First-principles data

[DFT (LDA)] Tl2MnSnSe4 (thallium manganese tin selenide) (space group No. 121): maximum local spin moment = 4.325 Bohr magnetons
[DFT-HSE06] VGaO3 (vanadium gallium oxide) (space group No. 148): maximum local spin moment = 1.650 Bohr magnetons
[DFT-r2SCAN] Fe2CuAl3 intermetallic (space group No. 123) (remark: doubtful: the run may have ended in a false, metastable or unconverged electronic or spin state): maximum local spin moment = 0.000 Bohr magnetons
[TASK] NaRuF6 (sodium ruthenium fluoride) (space group No. 148): maximum local spin moment = 2.275 Bohr magnetons
[M06-SX] Cu2MnSiSe4 (space group No. 121), +1.6% isotropic strain within the (001) plane: maximum local spin moment = 4.562 Bohr magnetons
[vdW-DF-cx] HfCrSi2C4 (space group P3m1): maximum local spin moment = 1.843 Bohr magnetons
[DFT-r2SCAN] Cu2MnSnS4 (copper manganese tin sulfide) (space group No. 82) (remark: not the ground state): maximum local spin moment = 4.236 Bohr magnetons; vs expt.: Cu2MnSnS4 (I-42m): ordered moment = 4.28 μB (single crystal, for Mn, 2 K, single-crystal neutron diffraction)
[vdW-DF-C09] LiRuF6 (lithium ruthenium fluoride) (space group No. 149), +3% isotropic strain within the (11-20) plane: maximum local spin moment = 1.966 Bohr magnetons, strain energy E_s = 4.286 meV/atom, mean in-plane stress σ_∥ (positive = tensile) = 1.818 GPa
[PBEsol+SOC] BaNiZnCl6 (barium nickel zinc chloride) (space group No. 149): maximum local spin moment = 1.446 Bohr magnetons, magnitude of the largest atomic orbital magnetic moment = 0.141 Bohr magnetons
[DFT-r2SCAN] Sr2Mn2OTe2F2 (space group I4/mmm): maximum local spin moment = 4.147 Bohr magnetons
[ωB97X] ilmenite-type MnNiO3, -3% biaxial strain parallel to (0001), zero out-of-plane strain: maximum local spin moment = 2.778 Bohr magnetons; vs expt.: unstrained MnNiO3 (R-3): ordered moment = 2.2 μB (for Mn, neutron diffraction)
[LDA+U+SOC] InPbCrF6 (space group P3): maximum local spin moment = 2.950 Bohr magnetons, magnitude of the largest atomic orbital magnetic moment = 0.044 Bohr magnetons